First-principles data

Within DFT (PBEsol), monoclinic Mg3Zn5O8 (Pm, #6) is found to have a volume of 11.9 Å³ per atom.
Within DFT (PBEsol), monoclinic Ga3Al2As5 (C2/m, #12) is found to have a volume of 18.5 Å³ per atom.
Within DFT (PBEsol), tetragonal LaSc4Ni5 (P4/mmm, #123) is found to have a volume of 16.2 Å³ per atom.
Rb2InBr5 (P4/mmm) was studied in HSE06 hybrid DFT, where its volume equals 40.3 Å³ per atom.
Within PET-OMAD-S (machine-learned potential), monoclinic Hf3Rh4In (C2/m, #12) is found to have a volume of 16.7 Å³ per atom.
Within HSE06 hybrid DFT, tetragonal YSc2GaC (P4/mmm, #123) is found to have a volume of 19.5 Å³ per atom.
monoclinic Co2In2SnBi (Cm, #8) was studied in r2SCAN meta-GGA, where its volume equals 20.2 Å³ per atom.
Within MACE-MPA-0 (machine-learned potential), orthorhombic TiIn2 (Cmmm, #65) is found to have a volume of 20.4 Å³ per atom.
orthorhombic Ag4Au4Sn (Imm2, #44) was studied in r2SCAN meta-GGA, where its volume equals 18.0 Å³ per atom.
Within DFT (PBEsol), orthorhombic SrCaPt2SiGe5 (Amm2, #38) is found to have a volume of 19.5 Å³ per atom.
Within SevenNet-l3i5+D3(BJ) (machine-learned potential), monoclinic PtSnS4 (C2/m, #12) is found to have a volume of 20.4 Å³ per atom.
LiAgLu2Te4 (P2/m) was studied in SCAN+rVV10, where its volume equals 27.2 Å³ per atom.
trigonal SrAg2S2 (P-3m1, #164) was studied in PET-MAD-S 1.6 (machine-learned potential), where its volume equals 22.4 Å³ per atom.
tetragonal Ti3Ge2 (P4/mbm, #127) was studied in r2SCAN meta-GGA, where its volume equals 16.0 Å³ per atom.
monoclinic Sb2OSSe (C2/m, #12) was studied in r2SCAN+D3(BJ)-ATM, where its volume equals 23.0 Å³ per atom.
Within r2SCAN meta-GGA, orthorhombic RbNa2Bi (Pmmn, #59) is found to have a volume of 38.5 Å³ per atom.
In2SbTe (P4/mmm) was studied in MACE-MPA-0 (machine-learned potential), where its volume equals 29.6 Å³ per atom.
Within DFT (PBEsol), cubic Nb2WMo (Fm-3m, #225) is found to have a volume of 16.4 Å³ per atom.
Within r2SCAN meta-GGA, cubic KNa3Nb4O12 (Im-3m, #229) is found to have a volume of 12.4 Å³ per atom.
Within DFT (PBEsol), monoclinic PtNi3Ge4 (Pm, #6) is found to have a volume of 13.9 Å³ per atom.
monoclinic Ba4GeTeBr2 (P2/m, #10) was studied in DFT (PBEsol), where its volume equals 38.8 Å³ per atom.
Within DFT (PBEsol), half-Heusler ZrRuSb is found to have a volume of 20.5 Å³ per atom.
K4InBrCl4 (Cm) was studied in DFT (PBEsol), where its volume equals 31.5 Å³ per atom.
Within DFT (PBEsol), orthorhombic Ta11Nb (Cmmm, #65) is found to have a volume of 17.7 Å³ per atom.
Within DFT-LDA, cubic Ge7C (P-43m, #215) is found to have a volume of 18.9 Å³ per atom.
Within MACE-MPA-0 (machine-learned potential), tetragonal PdIn2 (I4/mcm, #140) is found to have a volume of 21.1 Å³ per atom.
tetragonal CaSn2S3 (I4/mmm, #139) was studied in DFT (PBEsol), where its volume equals 23.4 Å³ per atom.
Mo2Rh2Pt5 (C2/m) was studied in r2SCAN meta-GGA, where its volume equals 14.9 Å³ per atom.
Within PET-OMat-S (machine-learned potential), BaAg2VS4 (I222) is found to have a volume of 24.1 Å³ per atom.
tetragonal TiAlN (I-4m2, #119) was studied in DFT (PBEsol), where its volume equals 11.7 Å³ per atom.
tetragonal CuO (cupric oxide) (P4_2/mmc, #131) was studied in r2SCAN meta-GGA, where its volume equals 10.7 Å³ per atom. As measured, CuO (C2/c) has a volume of 10.13 Å³/atom (diffraction).
Within r2SCAN+D3(BJ), monoclinic InBNP (Cm, #8) is found to have a volume of 15.6 Å³ per atom.